First-principles data

At the DFT (PBEsol) level, Ag2Cu3NiSn2 in Amm2 (+2% biaxial strain in the (001) plane) (remark: doubtful) shows an E(ε) − E(0) of 5.151 meV atom⁻¹. According to optB88-vdW, TiSn4S8Se2 in No. 156 (remark: doubtful: the gap is so narrow that the bands may be inverted) has a hole effective mass (harmonic mean over directions) of 0.601 m₀. At the MACE-MPA-0+D3(BJ) (machine-learned potential) level, BAlN2 in No. 115 shows a formation energy from the elements of -1.12 eV/atom. According to DFT (PBEsol), fluorite-type PtSn2 ((001) biaxial strain, ε∥ = -2.4%, ε⊥ = 0) (remark: doubtful) has an E(ε) − E(0) of 19.78 meV atom⁻¹. At the DFT (PBEsol) level, SnSiC2 in P3m1 shows a formation energy from the elements of 0.40 eV/atom. At the LAK level, BaSrRu2O6 in P4/mmm (+2% uniaxial strain along [110]) shows a magnetization M of 0.42 μB per atom. According to PBE+D3, Ag6AsPO8 in No. 195 (pressurized to 4 GPa) (remark: doubtful) has a D(E) averaged from about 0.4 eV below to about 0.4 eV above EF of 0.070 states/eV per atom. According to DFT-LDA, TiTaGe2Si2 in No. 22 (-0.8% (001) biaxial strain) has a lattice parameter along the a axis of 4.793 Å, a b lattice parameter of 8.277 Å, a length of lattice vector c of 8.706 Å, a crystallographic density Dx of 8.275 g/cm3, a mean NN distance of 2.567 Å and a shortest Ta nearest-neighbour distance of 2.597 Å. At the DFT (PBEsol) level, SrCdZnAs2 in P3m1 (+2% biaxial strain in the (0001) plane) shows a volume of 24.1 A^3/atom. According to DFT (PBEsol), HfMoSi2 in No. 25 has a D(E) averaged from about 0.2 eV below to about 0.2 eV above EF of 0.438 states/eV per atom and a Fermi velocity averaged over the Fermi surface of 5.588 10⁵ m/s. At the MS2 level, strontium metaantimonate (SrSb2O6) in No. 162 (lattice fixed to that of SrBi2O6) shows a calculated lowest direct band-gap energy E_dir of 2.464 eV. According to DFT-LDA, LiPtAl2 in Fm-3m has a volume of 13.5 A^3/atom. As measured, it has a volume of 13.44 Å³/atom (diffraction). At the DFT (PBEsol) level, Cr3Si-type Nb3Sb (under uniaxial strain of +2% in the [110] direction) (remark: doubtful) shows a D(E) averaged from about 0.2 eV below to about 0.2 eV above EF of 0.494 states/eV per atom. At the DFT-LDA level, Fe2Pt3 in No. 166 (antiferromagnetic order between adjacent (11-20) planes) shows a calculated energy band gap of 0.00 eV. According to DFT (PBEsol), BC2As in No. 25 (+2% (100) biaxial strain) has a distance from B to its farthest first-shell neighbor of 1.717 Å and a strain perpendicular to the (100) plane of -0.520 %. According to r2SCAN meta-GGA, TiNbC2 in P4/mmm has a volume of 10.9 A^3/atom. According to DFT (PBEsol), Ni8CO in No. 123 (FM) has a lattice parameter along the a axis of 3.700 Å, a length of lattice vector c of 7.383 Å, a crystallographic density Dx of 8.176 g/cm3 and a mean NN distance of 1.979 Å. According to PBE0@PBE, silicon(IV) oxide (SiO2) in No. 5 has a calculated lowest direct band-gap energy E_dir of 8.245 eV. In the lab, SiO2 (P42/mnm) shows an optical gap of 8.75 eV (single crystal, 290 K, optical absorption threshold). According to DFT (PBEsol), TiVGe4 in No. 22 ((001) biaxial strain, ε∥ = -2.4%, ε⊥ = 0) (remark: doubtful) has an E(ε) − E(0) of 17.35 meV atom⁻¹. At the DFT-LDA level, CrFeCN in No. 156 (-0.8% (0001) biaxial strain) shows a D(E) averaged from about 0.2 eV below to about 0.2 eV above EF of 0.646 states/eV per atom, a Fermi velocity averaged over the Fermi surface of 2.424 10⁵ m/s, a DOS spin polarization near EF of -17.45 % and a maximum site-projected spin moment of 1.432 μ_B. According to DFT (PBEsol), Si2VMo2N5 in No. 160 (under uniaxial strain of +0.75% in the [0001] direction) has a ⟨ε⊥⟩ of -0.128 %. According to DFT (PBE), Co3Ni2Si10 in No. 71 (applied [001]–[100] shear of +3.6%) has a mean NN distance of 2.315 Å, a shortest Co nearest-neighbour distance of 2.308 Å and a distance from Co to its farthest first-shell neighbor of 2.323 Å. According to DFT (PBE), SnSi3Ge4 in Pmm2 (+2% biaxial strain in the (001) plane, other dimensions held) (remark: doubtful: the gap is so narrow that the bands may be crossed or inverted) has a calculated energy band gap of 0.10 eV. At the r2SCAN meta-GGA level, Sn4GeSi3 in No. 25 (+2.4% (010) biaxial strain) shows a distance from Sn to its farthest first-shell neighbor of 2.814 Å and a strain perpendicular to the (010) plane of -1.207 %.